Calculated properties

When Pb<sub>2</sub>Fe<sub>2</sub>OS<sub>2</sub>F<sub>2</sub> [I4/mmm] (under 2 GPa) is calculated with r2SCAN, the net magnetization is 0.89 μ_B/atom.
We ran HSE06 on Ti<sub>4</sub>WCu<sub>3</sub> [P4/mmm] and found that its net magnetization is 0.42 μ_B/atom.
When Ni<sub>2</sub>CuAgC<sub>8</sub>N<sub>8</sub> [Amm2] is calculated with CAM-B3LYP, the net magnetization is 0.00 μ_B/atom.
We ran mTASK on spinel Ni<sub>2</sub>GeO<sub>4</sub> (-1% (001) biaxial strain) and found that its net magnetization is 0.57 μ_B/atom.
When V<sub>3</sub>Mo<sub>3</sub>Au<sub>2</sub> [R32] is calculated with PBEsol, the net magnetization is 0.16 μ_B/atom.
We ran r2SCAN+D3(BJ)-ATM on Ti<sub>3</sub>Cu<sub>4</sub> [I4/mmm] (-2% (001) biaxial strain) and found that its net magnetization is 0.07 μ_B/atom.
When KSc<sub>2</sub>FeO<sub>6</sub> [R-3] is calculated with TPSSh, the net magnetization is 0.30 μ_B/atom.
Measurements on unstrained SrFeO3 (Pm-3m) find a saturation moment per atom of 0.7 μB (in a saturating field, 4 K, pulsed-field magnetization along [111]). We ran r2SCAN+rVV10 on cubic perovskite SrFeO<sub>3</sub> (-3% (110) biaxial strain) and found that its net magnetization is 0.73 μ_B/atom.